Computed values

Formula & Space group & System & Functional & Result & measured \\
\hline
MgZn$_3$O$_4$ & Pmm2, #25 & - & BLYP & computed smallest direct gap 1.381 eV & Mg0.25Zn0.75O (alloy, wurtzite, P63mc): band gap = 3.8 eV (film, 300 K, optical absorption) \\
W3Nb & P2/m & - & PET-OMAD-S (machine-learned potential) & lowest optical phonon at the zone centre (negative if imaginary) 138.4 cm⁻¹ & - \\
alpha-cristobalite aluminum orthophosphate & - & - & DFT-PBE & formation energy -2.6 eV per atom & AlPO4 (phase not stated): formation enthalpy = -1733.8 kJ/mol (single crystal, 298 K) \\
SnSeTe & - & two-dimensional (2D) nanosheet & DFT-r2SCAN & work function 5.3 eV & - \\
Mg$_2$Zn$_3$O$_5$ & Cm, #8 & -1% biaxial strain parallel to (001) & SevenNet-0 (machine-learned potential) & volume 12 Å³ per atom & - \\
H2HgGeO4 & Pmc21 & - & DFT-PBEsol & formation energy -1.1 eV per atom & - \\
LN & R3, #146 & R3 atomic arrangement with 71% mixed pairs & DFT-PBEsol & volume 12 Å³ per atom & LiNbO3 (R3c): volume = 10.62 Å³/atom (300 K, diffraction) \\
hafnium nitride bromide & - & two-dimensional (2D) nanosheet, biaxial strain ε$_∥$ = +2% & DFT-PBEsol & lowest optical phonon at the zone centre (negative if imaginary) 49.42 cm⁻¹ & - \\